We ran r2SCAN+rVV10 on rhombohedral Ba-Rh-Sn compound Ba2RhSn (R3m, #160) and found that its volume is 40.7 Å³ per atom.

When trigonal Nb3TeCl7 (P-3m1, #164) is calculated with r2SCAN+rVV10, the volume is 23.6 Å³ per atom.

When a random substitutional alloy of (CoxNi1−x)2MnSn (x = 0.25) (Fm-3m, #225) is calculated with DFT-r2SCAN, the volume is 13.6 Å³ per atom.

We ran r2SCAN+rVV10 on monoclinic AgSbBr4 (C2/c, #15) and found that its volume is 30.2 Å³ per atom.

We ran DFT-r2SCAN on a random substitutional alloy of LuxGd1−xTaO4 (x = 0.25) (P2/c, #13) and found that its volume is 12.4 Å³ per atom.

When triclinic BiNbO4 (bismuth niobate) (P-1, #2) is calculated with DFT-r2SCAN, the volume is 13.8 Å³ per atom. As measured, it has a volume of 13.55 Å³/atom (diffraction).

When a random substitutional alloy of SrWxMo1−xO4 (x = 0.25) (I4_1/a, #88) is calculated with DFT-r2SCAN, the volume is 14.6 Å³ per atom.

When orthorhombic WCoP (tungsten cobalt phosphide) (Pnma, #62) is calculated with DFT-r2SCAN, the volume is 11.9 Å³ per atom.

When a random substitutional alloy of Y3Ru0.75Rh0.25 (Pnma, #62) is calculated with DFT-r2SCAN, the volume is 27.0 Å³ per atom.

We ran DFT-r2SCAN on cubic NiPS (P2_13, #198) and found that its volume is 14.2 Å³ per atom. When NiPS (P213) is measured, the volume is 14.16 Å³/atom (diffraction).

When ZrTi2Te6 (P-31m) is calculated with r2SCAN+rVV10, the volume is 28.5 Å³ per atom.

When a random substitutional alloy of MgTe1−xSex (x = 0.75) (P6_3mc, #186) is calculated with r2SCAN+rVV10, the volume is 27.7 Å³ per atom.

When orthorhombic Tb2S2IBr (Pmm2, #25) is calculated with r2SCAN+rVV10, the volume is 31.7 Å³ per atom.

We ran r2SCAN+rVV10 on a random substitutional alloy of PtxTi1−xSe2 (x = 0.857) (P-3m1, #164) and found that its volume is 21.9 Å³ per atom.

When a random substitutional alloy of VMoxP1−xO5 (x = 0.25) (P4/n, #85) is calculated with r2SCAN+U+rVV10, the volume is 11.4 Å³ per atom.

We ran DFT-r2SCAN on a random alloy of CaLu0.5Al1.5O4 (Pnma) and found that its volume is 10.3 Å³ per atom.